First-principles data

Mg3Sc2Sn3 (P6_3/mcm, no. 193) was studied in r2SCAN, where its volume equals 24.1 Å³/atom.
Within r2SCAN, CsNb4O10 (C2/m, no. 12) (remark: the magnetic order is undecided) is found to have a largest atomic moment of 0.11 μB, a magnetisation of 0.04 T, a size of the spin polarisation at Fermi level of 49 % and a lead of parallel spins over the best other order of 4 meV per magnetic atom.
Cu2NNi6 (Fm-3m, no. 225) was studied in r2SCAN, where its magnetic moment equals 0.00 μB/atom.
BiH2LiO4 (C2/m, no. 12) was studied in the RPA on parting layers (on PBEsol's orbitals, with r2SCAN+D4's spacing and relaxation), where its exfoliation energy by the RPA equals 37.7 meV/Å².
Within r2SCAN, NaLiGeWN4 (I-4) is found to have a formation energy of -0.44 eV/atom.
AlF3 (P-1) was studied in r2SCAN (remark: with most of the surface rearranged), where its mean surface energy of the equilibrium shape equals 0.74 J/m², its share of the equilibrium shape on its main form of face equals 54 %, its flatness of the equilibrium shape equals 2.05, its elongation of the equilibrium shape equals 1.17, its sphericity of the equilibrium shape equals 0.77 and its formation energy of a 5 nm particle equals -3.758 eV per atom.
Within r2SCAN, HfI8Zr (C2, no. 5) is found to have a bulk modulus of 6 GPa.
InNb6O5(BO3)2 (P-3m1) was studied in r2SCAN, where its volume equals 13.5 Å³/atom.
LaO4RbSi (Pnma, no. 62) was studied in r2SCAN, where its volume equals 14.4 Å³/atom.
FGa3O4 (Pnnm, no. 58) was studied in r2SCAN, where its hole self-trapping energy equals 1.05 eV and its depth of the self-trapped hole's level equals 2.34 eV.
Within r2SCAN, Co4Ga3Ni4O16 (P-4m2, no. 115) is found to have a largest atomic moment of 1.18 μB, a magnetisation of 0.00 T, a size of the spin polarisation at Fermi level of 0.00 % and a lead of parallel spins over the best other order of -5 meV per magnetic atom.
Within r2SCAN+rVV10, Cs2ZnSe2 (I4/mmm) is found to have a calculated least direct gap of 2.29 eV.
Mn3SnC (Pm-3m) was studied in r2SCAN, where its volume equals 13.7 Å³/atom.
the (110) BPdPt surface (P2_12_12_1, no. 19) was studied in r2SCAN (remark: on (110), with the saddle 0.59 eV below the gas), where its barrier to splitting gaseous H2 in r2SCAN equals 0 eV.
Be3Ta2N4 (P63/mmc) was studied in r2SCAN, where its volume equals 8.5 Å³/atom.
Within r2SCAN, BaBeCa7Mn15P16 (P3m1, no. 156) is found to have a magnetic moment of 0.00 μB/atom.
Within r2SCAN, AuBNb2 (Cmcm, no. 63) is found to have a formation energy of -0.43 eV/atom.
C3N6Si2 (R-3c, no. 167) was studied in HSE06, where its calculated least direct gap equals 4.77 eV, its density equals 1.02 g/cm³ and its energy above competing phases equals 393 meV/atom.
Within PBE0, Ba7Ca8CuO32 (P1, no. 1) (remark: the magnetic order is undecided) is found to have a largest atomic moment of 0.62 μB and a magnetisation of 0.02 T.
AlSe2 (P-3m1, no. 164) was studied in r2SCAN+rVV10, where its calculated band gap equals 0.00 eV.
FeNi12O13 (I4/m, no. 87) was studied in r2SCAN+U, where its largest atomic moment equals 3.42 μB, its magnetisation equals 0.00 T and its lead of parallel spins over the best other order equals -104 meV per magnetic atom.
B6O12W (R-3, no. 148) was studied in r2SCAN, where its energy above competing phases equals 51 meV/atom.
CsSnTe2 (P-1, no. 2) was studied in HSE06, where its calculated least direct gap equals 1.69 eV.
wurtzite aluminum antimonide was studied in r2SCAN, where its density equals 4.19 g/cm³, its energy above competing phases equals 8 meV/atom and its cohesive energy equals 3.33 eV/atom. In experiments on AlSb (F-43m), the density is 4.18 g/cm³ (solid at its melting point). In experiments on AlSb (ZnS type, F-43m), the cohesive energy is 160 kcal/mol, or 3.47 eV per atom (atomization enthalpy at 298 K, thermochemical cycle).
Within r2SCAN, Gd2Si2O7 (C2/m) is found to have a volume of 13.4 Å³/atom. Experimentally, Gd2Si2O7 (P-1) has a volume of 12.29 Å³/atom (diffraction).
arsenic(V) oxide (C2/c, no. 15) was studied in r2SCAN, where its formation energy equals -1.18 eV/atom. Experiment gives As2O5 (P212121) a formation enthalpy of -924.9 kJ/mol.
GeLaPt (P6_3/mmc, no. 194) was studied in r2SCAN, where its density equals 9.76 g/cm³, its energy above competing phases equals 34 meV/atom, its cohesive energy equals 5.67 eV/atom and its states at Fermi level equals 1.01 per eV per atom.
Within band alignment (HSE06, as a correction to r2SCAN), the (110) AlCaO5Ta surface (P2_1/c, no. 14) (against: SiC) (remark: about 0.8 eV more on a face of like energy) is found to have a barrier for holes from cubic SiC by HSE06 of 1.16 eV.
Within r2SCAN, Al3As3Be2Te2 (Imm2, no. 44) is found to have a formation energy of -0.52 eV/atom.
As2MgO6 (C2/c, no. 15) was studied in r2SCAN, where its bulk modulus equals 68 GPa.
Within HSE06, AlBaGeN3 (Cc, no. 9) is found to have a formation energy of -0.85 eV/atom.
the (100) CoGeSn2 surface (Cmce, no. 64) was studied in RPBE, where its adsorption energy of C by RPBE equals 3.96 eV, its adsorption energy of CH3 by RPBE equals 1.04 eV and its adsorption energy of C less that of CH3 by RPBE equals 2.92 eV.